Zn4RbAs3 (P4/mmm) | HSE06 | calculated VBM–CBM gap: 0.69 eV [expt.: band gap 0.58 eV (polycrystal, Arrhenius fit of intrinsic resistivity above 595 K)]
KRbS (Pnma) | r2SCAN+rVV10 | density ρ: 2.74 g/cm³ | energy above the lowest-energy combination of other phases: -22 meV per atom | cohesive energy Ec: 2.88 eV per atom
monoclinic KClO3 (P21/m) | PBE | calculated VBM–CBM gap: 5.43 eV [expt.: band gap 8.0 eV (reflection and photoemission yield spectra)]
NiCs2O3 (Cmcm), double counting: following, kelvin: 600 | PBEsol+DMFT at 600 K, paramagnetic | gap in the paramagnetic DMFT spectral function: 0.0 eV | largest screened local moment along one axis from paramagnetic DMFT: 0.5 μB | maximum DMFT instantaneous local moment √⟨m_z²⟩: 1.43 μB
MoSeBr3 (C2/m) | HSE06 | calculated VBM–CBM gap: 1.40 eV
CdCeF6 (P21/m), without spin polarization | r²SCAN | volume per atom: 12.8 Å^3/atom
Ni3HgN (Pm-3m) | r2SCAN+rVV10 | volume per atom: 11.2 Å^3/atom
Ag2BrCl3 (R-3m) | HSE06 | calculated minimum vertical gap between the valence and conduction bands: 2.03 eV
NiCa2H5 (Pmn21) | r²SCAN | density ρ: 2.76 g/cm³ | energy above the lowest-energy combination of other phases: 32 meV per atom | cohesive energy Ec: 3.11 eV per atom
Ta2W3N4 (P63/mmc) | r²SCAN | B0: 370 GPa
SrGeTeO6 (P312) | HSE06 | volume per atom: 13.5 Å^3/atom [expt.: volume 13.34 Å³/atom (diffraction)]
NpGa6 (P4/nbm) | r²SCAN | magnetization M: 0.00 μ_B/atom
MoTi (Cmmm) | r²SCAN | E_form: -0.09 eV per atom
IrLaO3 (Cmcm) | r²SCAN | magnetization M: 0.00 μ_B/atom
CrMn3S4 (C2/c) | r²SCAN | volume per atom: 16.8 Å^3/atom
Ba7O4I6 (C2/m) | r2SCAN+rVV10 | magnetization M: 0.00 μ_B/atom